Computed values

Within r2SCAN meta-GGA, tetragonal Er5NiS4 (erbium nickel sulfide) [#87] is found to have a volume of 20.6 Å³/atom.
Within r2SCAN+U+rVV10, rhombohedral BaNi2(AsO4)2 [#148] is found to have a density of 5.39 g/cm³ and an energy above competing phases of -24 meV/atom.
TlAuCl4 [C2/c] was studied in r2SCAN+rVV10, where its shear modulus equals 6 GPa and its Young's modulus equals 17 GPa.
orthorhombic Ta2TeS3 [#44] was studied in r2SCAN meta-GGA, where its largest atomic moment equals 0.30 μB, its magnetisation equals 0.00 T, its size of the spin polarisation at Fermi level equals 0.00 % and its lead of parallel spins over the best other order equals -42 meV per magnetic atom.
BeAl2SiN4 [I-42m] was studied in HSE06 with spin-orbit coupling where it matters, over all directions, where its mean electron mass equals 0.37 m_e.
Within r2SCAN meta-GGA, Ag2InGaS4 [I-4] is found to have a density of 4.76 g/cm³, an energy above competing phases of 0 meV/atom and a cohesive energy of 3.45 eV/atom.
Within r2SCAN meta-GGA, orthorhombic Sr-Zn-Al compound Sr2ZnAl(001) surface [#38] is found to have an adsorption energy of whole N2 in r2SCAN of -1.60 eV.
Within G0W0 from r2SCAN (with r2SCAN's spin-orbit coupling added), triclinic SbAs3Se6 [#2] is found to have a theoretical least direct gap by G0W0 with spin-orbit coupling of 2.25 eV and a theoretical excess of the least direct gap over the band gap by G0W0 with spin-orbit coupling of 0.22 eV.
Neutral V_Ni in cubic Ni-Ga-Sn compound NiGaSn [#216] was studied in r2SCAN meta-GGA, where its change of the net moment by a vacancy equals 0.00 μB.
trigonal Sr-Cu-In compound Sr2CuIn3 [#156] was studied in r2SCAN+rVV10, where its energy of formation equals -0.39 eV/atom.
Within r2SCAN meta-GGA, hexagonal Zr-Co-Bi compound Zr6CoBi2(11-21) surface [#189] (non-spin-polarized) is found to have a surface energy of 1.48 J/m2.
Within r2SCAN+rVV10, monoclinic Bi3AsTe2(110) surface [#15] is found to have a surface energy of 0.24 J/m2.
Within r2SCAN+rVV10, rhombohedral Al2Te3 (aluminum telluride) [#167] is found to have a shear modulus of 29 GPa and a Young's modulus of 76 GPa.
tetragonal Sr16MnCr7Sb8O48 [#87] was studied in HSE06 hybrid DFT, where its energy of formation equals -2.38 eV/atom.
Within r2SCAN meta-GGA, Zn2GeS4 [I-42m] is found to have an electronic permittivity by r2SCAN of 5.45.
Within r2SCAN+rVV10, orthorhombic Ti-V-Mo compound TiV2Mo(013) surface [#71] is found to have a surface energy of 2.66 J/m2.
Within r2SCAN meta-GGA, hexagonal Ti3V2Ge3 (titanium vanadium germanide) [#193] is found to have a volume of 15.1 Å³/atom.
MnAl2O4 spinel(100) surface was studied in r2SCAN+U, where its surface energy equals 1.50 J/m2.
Within r2SCAN+rVV10, monoclinic GdTa3O9 (gadolinium tantalum oxide) [#11] is found to have a bulk modulus of 153 GPa.
The (111) surface of tetragonal HfVGe (hafnium vanadium germanide) [#129] was studied in DFT (PBEsol), where its surface energy equals 2.26 J/m2.
orthorhombic Au2O(SeO3)2 [#32] was studied in r2SCAN+rVV10, where its volume equals 14.3 Å³/atom. Experimentally, it has a volume of 14.18 Å³/atom (diffraction).
Within r2SCAN meta-GGA, Bi5Ga2O12 [C2/m] is found to have an elongation of the equilibrium shape of 1.06, a flatness of the equilibrium shape of 1.18, a share of the equilibrium shape on its main form of face of 37 %, a mean surface energy of the equilibrium shape of 0.489 J/m², a formation energy of a 5 nm particle of -1.304 eV per atom and a sphericity of the equilibrium shape of 0.90.
tetragonal Ti-Ta-Tl compound Ti2TaTl [#123] (non-spin-polarized) was studied in r2SCAN meta-GGA, where its density equals 10.81 g/cm³, its cohesive energy equals 4.89 eV/atom and its states at Fermi level equals 0.846 per eV per atom.
Within r2SCAN+rVV10, ScZrN2 [P4/mmm] is found to have a net moment of 0.00 μB/atom.
Mg6Cu16Si7-type Zr6Ni16Ge7(110) surface was studied in RPBE (remark: on the Zr2Ni8Ge3 side of (110), C next to Zr, O to Ni and Zr, at a higher saddle than the lowest, with the bond at 1.72 Å), where its transition-state energy for splitting CO2 in RPBE equals -1.36 eV.
Within TASK, cubic Ge3Sb4O12 [#220] is found to have a theoretical excess of the least direct gap over the band gap in TASK of 0.03 eV.
Within r2SCAN+rVV10, orthorhombic CuPtSbS2(001) surface [#62] is found to have a surface energy of 0.64 J/m2.
Within r2SCAN+rVV10, hexagonal La-Pt-In compound LaPtIn [#189] is found to have a net moment of 0.00 μB/atom.
monoclinic Cu8ScIn7Se8S8(021) surface [#5] was studied in r2SCAN meta-GGA, where its surface energy equals 0.45 J/m2.
The (100) surface of cubic LiDyPd6O8 (lithium dysprosium palladium oxide) [#200] was studied in BEEF-vdW, on RPBE's structures, where its adsorption energy of H by BEEF-vdW equals -0.75 eV, its adsorption energy of S by BEEF-vdW equals -0.40 eV and its adsorption energy of H less that of S by BEEF-vdW equals -0.35 eV.
Within r2SCAN meta-GGA, orthorhombic Sc-Sn compound Sc3Sn7 [#65] is found to have a density of 6.76 g/cm³, an energy above competing phases of 44 meV/atom, a cohesive energy of 3.87 eV/atom and a states at Fermi level of 0.36 per eV per atom.
SrCu3Se3 [R-3] was studied in r2SCAN meta-GGA, where its energy of the cheapest swap of two unlike atoms equals 2.16 eV.